crystal & symmetry & method & volume per atom [Å3/atom] & experimental value \\
\hline
zirconium(IV) molybdate & Pmn2$_1$ & SevenNet-0+D3(BJ) (machine-learned potential) & 19 & volume = 17.87 Å³/atom (diffraction) \\
Zr$_2$Se$_3$Te & Cc & HSE06+D3 & 28 & - \\
HgVO3 & P-1 & PET-MAD-S 1.6+D3(BJ) (machine-learned potential) & 14 & - \\
InGa3Al2N3AsP2 & P1 & DFT (r2SCAN) & 16 & - \\
CdSbO$_2$Cl & P2$_1$/m & MACE-MPA-0 (machine-learned potential) & 19 & - \\
LaCuGa$_3$ & I4mm & DFT-PBEsol & 19 & volume = 19.17 Å³/atom (293 K, diffraction) \\
FeRh$_3$Al$_2$ & P4/mmm & MACE-MPA-0 (machine-learned potential) & 14 & - \\
Ir$_4$CuAl$_5$ & P4/mmm & SevenNet-0 (machine-learned potential) & 14 & - \\